Calculations on LaZnSi$_2$ (P2$_1$/m, no. 11) with BEEF-vdW yield a cell volume per atom of 20.2 Å3/atom.
Calculations on Sc$_2$IrZn (Fm$\bar{3}$m, no. 225) with PET-OMat-S (machine-learned potential) yield a cell volume per atom of 17.6 Å3/atom.
With rVV10, we obtain for C$_{10}$Br$_{22}$ (P$\bar{1}$, no. 2) (remark: doubtful: the cells may differ in a second way, such as a distortion that only some of them made, so their differences needn't come from the stated change) a cell volume per atom of 24.5 Å3/atom.
With PET-OMAD-S (machine-learned potential), we obtain for Bi$_2$S$_3$ (P31c, no. 159) a cell volume per atom of 24.9 Å3/atom. In the lab, Bi2S3 (Pnma) shows a volume of 25.35 Å³/atom (diffraction).
Calculations on ordered Sc$_{0.2}$Al$_{0.8}$N (Immm, no. 71) with LAK yield a cell volume per atom of 9.0 Å3/atom.
With r2SCAN, we obtain for ZrIr$_8$ (I4/mmm, no. 139) a cell volume per atom of 14.9 Å3/atom.
With PBEsol, we obtain for AgSnBi (Fddd, no. 70) a cell volume per atom of 24.4 Å3/atom.
Calculations on Ti$_2$Co$_3$Al (P4/mmm, no. 123) with r2SCAN yield a cell volume per atom of 12.7 Å3/atom.
Calculations on BaTi2O5 (Pnma) (+1.6% uniaxial strain along [010]) with r2SCAN yield a cell volume per atom of 13.8 Å3/atom. In experiments on unstrained BaTi2O5 (C2), the volume is 12.70 Å³/atom (293 K, diffraction).
Calculations on SrPb$_2$Te$_3$ (P$\bar{3}$m1, no. 164) with SCAN+rVV10 yield a cell volume per atom of 35.2 Å3/atom.
Calculations on ordered BeS$_{0.5}$Se$_{0.5}$ (I$\bar{4}$2d, no. 122) with PET-OMAD-S (machine-learned potential) yield a cell volume per atom of 15.5 Å3/atom.
With HSE06, we obtain for Hf$_2$ZrVN$_4$ (Pmmm, no. 47) (at p = 6 GPa) a cell volume per atom of 11.0 Å3/atom.
With PBEsol, we obtain for Nb$_2$HfO$_6$ (C2/c, no. 15) a cell volume per atom of 11.8 Å3/atom.
Calculations on C$_2$I$_4$O$_2$Pt$_2$ (C2/c, no. 15) ((001) in-plane biaxial strain of -1.5%) with r2SCAN+D3(BJ) yield a cell volume per atom of 28.5 Å3/atom.
Calculations on Ne (Fm-3m) with r2SCAN+D3(BJ) (remark: doubtful: two programs disagree under rVV10) yield a cell volume per atom of 17.3 Å3/atom.
With PET-MAD-S 1.6 (machine-learned potential), we obtain for YAu$_2$GaAl (P4/nmm, no. 129) ((001) in-plane biaxial strain of -0.8%) a cell volume per atom of 19.3 Å3/atom.